Formula & Symmetry & System & Functional & Result & measured \\
\hline
MnCsF$_4$ & P4/mbm, no. 127 & - & r2SCAN+U fit to orders & magnon bandwidth from energy mapping 52 meV; Weiss constant from a fit to ordered spin states 205 K & MnCsF4 (phase not stated): Curie-Weiss temperature = 27 K (powder, magnetic susceptibility) \\
ZnMgBaAs$_2$ & Cmme, no. 67 & - & DFT-r2SCAN & volume per atom 24 Å^3/atom & - \\
monobromosilane (SiH$_3$Br) & Cmc2$_1$, no. 36 & - & r2SCAN+D4 & density 2.10 g/cm³; E$_{hull}$ (compound itself excluded from the hull) -8 meV atom⁻¹ & - \\
Cu$_3$Pd$_2$Pm & Imm2, no. 44 & - & DFT-r2SCAN & density 9.46 g/cm³; E$_{hull}$ (compound itself excluded from the hull) 26 meV atom⁻¹; D(E$_F$) 0.259 per eV per atom & - \\
Bi$_2$ONI & Cccm, no. 66 & - & r2SCAN+D4 & calculated band gap 1.4 eV & - \\
alpha-eucryptite (AlLiSiO$_4$) & R3, no. 146 & - & DFT-HSE06 & volume per atom 11 Å^3/atom & volume = 11.38 Å³/atom (diffraction) \\
In$_2$ClF & P2$_1$/m, no. 11 & - & r2SCAN+rVV10 & density 4.84 g/cm³; cohesive energy 3.26 eV/atom & - \\
FeRbS$_2$ & C2/c, no. 15 & - & DFT-PBE & largest local moment 2.70 μ_B; spontaneous magnetization 0.00 T; magnetic energy difference ΔE = E$_{other}$ − E$_{FM}$ (lowest-energy other order) -403 meV per magnetic atom & ordered moment = 1.83 μB (for Fe, ordered moment quoted from Bronger and co-workers) \\
ramsdellite MnO2 & Pnma & - & a study of an altermagnet's splitting in HSE06 (with r2SCAN's k-mesh correction) & average altermagnetic spin splitting (HSE06) 0.036 eV & - \\
zinc phosphorus triselenide (Zn$_2$P$_2$Se$_6$) & P$\bar{1}$, no. 2 & - & r2SCAN+rVV10 & volume per atom 24 Å^3/atom & - \\
strontium hafnium oxide (SrHfO$_3$) & Imma, no. 74 & - & DFT-HSE06 & calculated minimum direct energy gap 5.72 eV & SrHfO3 (Pnma): band gap = 6.1 eV (film, spectroscopic ellipsometry) \\
Be1 Na1 O4 P1 & Cm & - & DFT-HSE06 & calculated minimum direct energy gap 6.87 eV; density 2.61 g/cm³; E$_{hull}$ (compound itself excluded from the hull) 23 meV atom⁻¹ & Be1 Na1 O4 P1 (beryllonite, P21/c): density = 2.82 g/cm³ (approximate, from specific gravity) \\
Cs$_4$I$_3$Cl & P4/mmm, no. 123 & - & r2SCAN+rVV10 & ΔE$_f$ -1.9 eV/atom & - \\
AuUP & P6$_3$/mmc, no. 194 & - & DFT-PBE & ΔE$_f$ -0.3 eV/atom & - \\
MgBaKF$_5$ & P4/nmm, no. 129 & start: r²SCAN & G0W0 from r2SCAN & lowest direct r2SCAN+G0W0 bandgap 10.16 eV; energy of the minimum direct gap above E$_g$ in r²SCAN-based G₀W₀ 0.05 eV & - \\
K$_{2}$ZnSiS$_{4}$ & I-4, no. 82 & - & DFT-HSE06 & volume per atom 25 Å^3/atom & - \\
VCrNiAl7 & I4/mmm & no spin & DFT-r2SCAN & volume per atom 14 Å^3/atom & - \\
Be$_2$BaAs$_2$ & I4/mcm, no. 140 & - & DFT-HSE06 & calculated minimum direct energy gap 1.79 eV & - \\
Pt$_3$IrTh$_2$Ge$_4$ & P4mm, no. 99 & - & DFT-r2SCAN & density 13.46 g/cm³; cohesive energy 6.11 eV/atom; D(E$_F$) 0.46 per eV per atom & - \\
KPbLuF6 & P-6 & - & DFT-PBE & volume per atom 15 Å^3/atom & - \\
Au$_2$BaSe$_2$ & I4$_1$/amd, no. 141 & - & DFT-PBE & volume per atom 31 Å^3/atom & - \\
ZnAg$_4$Pr & P6$_3$mc, no. 186 & - & DFT-r2SCAN & ΔE$_f$ -0.2 eV/atom & - \\
TiZrN$_2$Cl$_2$ & P2$_1$/m, no. 11 & - & DD-r2SCANH with spin-orbit coupling & calculated band gap 2.6 eV & - \\
AuPS$_4$ & P$\bar{1}$, no. 2 & - & DFT-HSE06 & calculated minimum direct energy gap 2.34 eV & - \\
ThLiNaTeO$_6$ & P4$_2$/m, no. 84 & - & DFT-r2SCAN & density 6.24 g/cm³; cohesive energy 5.14 eV/atom & - \\
Ca3Pt2 & R-3 & - & DFT-r2SCAN & volume per atom 25 Å^3/atom & - \\
spinel NbCoLiO$_4$ & - & - & r2SCAN+U & density 4.75 g/cm³; E$_{hull}$ (compound itself excluded from the hull) -3 meV atom⁻¹ & - \\
terbium metaborate (TbB$_3$O$_6$) & P2$_1$, no. 4 & - & DFT-PBE & volume per atom 9 Å^3/atom & TbB3O6 (C2/c): volume = 9.72 Å³/atom (293 K, diffraction) \\
LuIrIn5 & I4mm & no spin & DFT-r2SCAN & volume per atom 23 Å^3/atom & - \\
PdMgLa$_5$Si$_3$ & Imm2, no. 44 & - & DFT-r2SCAN & magnetic moment per atom 0.0 μB per atom & - \\
LaSeBr & P2$_1$/c, no. 14 & - & an optimally tuned hybrid (PBE-based) & tuned fraction of short-range exact exchange 33.6 %; WF spread Ω for the orbital used to tune the hybrid 2.78 Å² & - \\
AlFeLi$_2$O$_4$ & P2/m, no. 10 & - & r2SCAN+U & magnetic moment per atom 0.0 μB per atom & - \\